{"compound": "4H-Ag", "space_group": "P63/mmc", "method": "GFN1-xTB (tight binding)", "remark": "without LO-TO splitting", "highest Γ-point phonon frequency [cm⁻¹]": 165}
{"compound": "Zr2CSb", "space_group": "P63/mmc", "method": "CHGNet 0.3.0 (machine-learned potential)", "remark": "without LO-TO splitting", "highest Γ-point phonon frequency [cm⁻¹]": 407}
{"compound": "Pd2Cl5F3", "space_group": "Cm", "system": "-3.6% biaxial strain in the (001) plane", "method": "PBEsol", "remark": "without LO-TO splitting", "highest Γ-point phonon frequency [cm⁻¹]": 614}
{"compound": "scheelite-type MoCaO4", "system": "+2% uniaxial strain along [001]", "method": "PBEsol", "remark": "without LO-TO splitting", "highest Γ-point phonon frequency [cm⁻¹]": 878, "expt.": "unstrained MoCaO4 (I41/a): highest zone-centre phonon 877 cm⁻¹ (Raman spectroscopy)"}
{"compound": "SnCa2F8", "space_group": "C2/m", "system": "+1.5% shear strain between [010] and [001]", "method": "PBEsol", "remark": "without LO-TO splitting", "highest Γ-point phonon frequency [cm⁻¹]": 604}
{"compound": "Sn2ScLiO6", "space_group": "R3", "method": "rigid-ion Morse (force field)", "remark": "without LO-TO splitting", "highest Γ-point phonon frequency [cm⁻¹]": 793}
{"compound": "PtLa2Se", "space_group": "R-3m", "method": "HISS", "remark": "without LO-TO splitting", "highest Γ-point phonon frequency [cm⁻¹]": 148}
{"compound": "KBr2", "space_group": "C2/m", "method": "PBE0-1/3", "remark": "without LO-TO splitting", "highest Γ-point phonon frequency [cm⁻¹]": 200}